PBE gives lithium manganese fluoride (Li2MnF6) (space group No. 163) a largest local magnetic moment (spin contribution) of 2.719 Bohr magnetons.

PBE+U gives cesium rubidium iron oxide (Cs2Rb4Fe2O5) (space group No. 12) a cell length a of 7.263 angstrom, a b of 12.16 angstrom, a c lattice constant of 7.199 angstrom and a β angle of the conventional unit cell of 92.00 deg.

PBE+D3(BJ) predicts that bismuth tantalum selenide (BiTaSe4) (space group No. 8) has a density of states within about 0.2 eV of the Fermi energy of 0.342 states/eV per atom.

PBEsol gives CrN (space group I4/mmm) a mean atomic volume of 8 A^3/atom. Experiment gives CrN (Fm-3m) a volume of 8.92 Å³/atom (diffraction).

HSE06@PBE predicts that O8Si3Zr (space group No. 12) has a computed band gap of 5.2 eV.

PET-OMAD-S+D3(BJ) (machine-learned potential) predicts that CdZn2Te3 (space group C2221) (+2.25% biaxial strain in the (100) plane) has an E_strain of 4.832 meV atom⁻¹ and a direction-averaged in-plane stress σ_ip (positive for tension) of 1.144 GPa.

PBEsol gives AlB2In2P5 (space group No. 8) a mean atomic volume of 18 A^3/atom.

LDA predicts that strontium calcium zinc nitride (SrCa3Zn2N4) (space group No. 38) (under biaxial strain of +0.75% in the (001) plane) has a hole effective mass (harmonic mean over directions) of 0.757 m_0.